Calculated properties

Task: estimate the r2SCAN result for the (11$\bar{2}$0) face of PtNa$_2$C$_2$ (space group P$\bar{3}$m1) (4.5 Å thin film).
Answer: electron affinity 1.85 eV

Q: What does PBE give for a neutral Mo-on-W antisite in a sheet of WMoS4 (36-atom cell)?
A: The electron affinity is 4.19 eV.

Task: estimate the HSE06@PBE result for the (11$\bar{2}$0) face of YKS$_2$ (space group R$\bar{3}$m) (4.0 Å thin film).
Answer: electron affinity 1.95 eV

Task: estimate the r2SCAN result for the (11-20) surface of wurtzite InSb (space group P63mc) (4.7 Å film).
Answer: electron affinity 3.61 eV
In experiments on InSb (phase not stated), the electron affinity is 4.59 eV (77 K).

Q: What does rev-vdW-DF2 give for a freestanding sheet of 3R-MoS$_2$ (space group R3m) (3 layers thick) (remark: doubtful)?
A: The electron affinity is 4.55 eV.
In experiments on MoS2 (P63/mmc), the electron affinity is 4 eV.

Task: estimate the PBEsol result for the (11-20) surface of Si2GeSn (space group P3m1) (6.1 Å film, hydrogen-capped).
Answer: electron affinity 3.29 eV

Q: What does LDA give for the (110) surface of In2PAs (space group I-42d) (6.3 Å film)?
A: The electron affinity is 4.70 eV.

Q: What does PBEsol give for the (11$\bar{2}$0) face of AlInSb$_2$ (space group P3m1) (6.7 Å thin film)?
A: The electron affinity is 4.52 eV.

Q: What does LDA give for the (10$\bar{1}$0) face of wurtzite BeO (7.0 Å thin film)?
A: The electron affinity is 1.69 eV.
As measured, BeO (P63mc) has an electron affinity of 1.5 eV.

Task: estimate the WC result for the (11$\bar{2}$0) face of Zn$_3$CdMgS$_5$ (space group R3m) (5.8 Å thin film).
Answer: electron affinity 3.18 eV

Q: What does PBE+D3(BJ) give for a freestanding sheet of SnMg$_2$Br$_6$ (space group C2/m) (2 layers thick)?
A: The electron affinity is 3.45 eV.

Task: estimate the rSCAN result for a (110) thin film of AlAs (thickness ~12 Å, Sb replacing the outermost As atoms).
Answer: electron affinity 4.28 eV

Task: estimate the rev-vdW-DF2 result for the (110) face of PtZrSi (space group F$\bar{4}$3m) (10.7 Å thin film).
Answer: electron affinity 3.97 eV

Q: What does AM05 give for the (11-20) surface of Ga3As2Sb (space group P3m1) (6.3 Å film)?
A: The electron affinity is 4.46 eV.

Task: estimate the SCAN result for the (10-11) surface of CoAlO3 (space group R-3) (7.9 Å film).
Answer: electron affinity 5.52 eV

Q: What does PBE give for the (110) face of zinc blende AlSb (13.2 Å thin film)?
A: The electron affinity is 4.13 eV.
In experiments on it, the electron affinity is 3.65 eV (single crystal, (110) face, photoelectric threshold minus gap).

Task: estimate the PBE result for the (001) face of CaC2-type BaO$_2$ (13.7 Å thin film).
Answer: electron affinity 2.17 eV

Task: estimate the PBE result for a freestanding sheet of orthorhombic GeSe (3 layers thick).
Answer: electron affinity 3.56 eV
Experimentally, GeSe (Pnma) has an electron affinity of 4.27 eV (ionisation energy less the band gap).

Task: estimate the PBEsol result for the (11$\bar{2}$0) face of B$_2$NP (space group R3m) (8.7 Å thin film).
Answer: electron affinity 4.69 eV

Q: What does LDA give for the (10$\bar{1}$0) face of InAl$_5$N$_6$ (space group P31m) (4.8 Å thin film)?
A: The electron affinity is 4.17 eV.

Task: estimate the PBE+U result for the (010) face of CoLiF$_4$ (space group P2$_1$/c) (9.6 Å thin film) (remark: not the ground state).
Answer: electron affinity 7.35 eV

Task: estimate the r2SCAN result for the (100) face of Ti$_2$CaSrO$_6$ (space group I$\bar{4}$2m) (8.2 Å thin film).
Answer: electron affinity 3.59 eV

Q: What does LDA give for a freestanding sheet of Ge$_2$S$_3$Se (remark: doubtful)?
A: The electron affinity is 5.91 eV.

Task: estimate the LDA result for the (001) face of B1 PbTe (16.4 Å thin film).
Answer: electron affinity 4.18 eV
In experiments on PbTe (Fm-3m), the electron affinity is 4.6 eV (photoemission).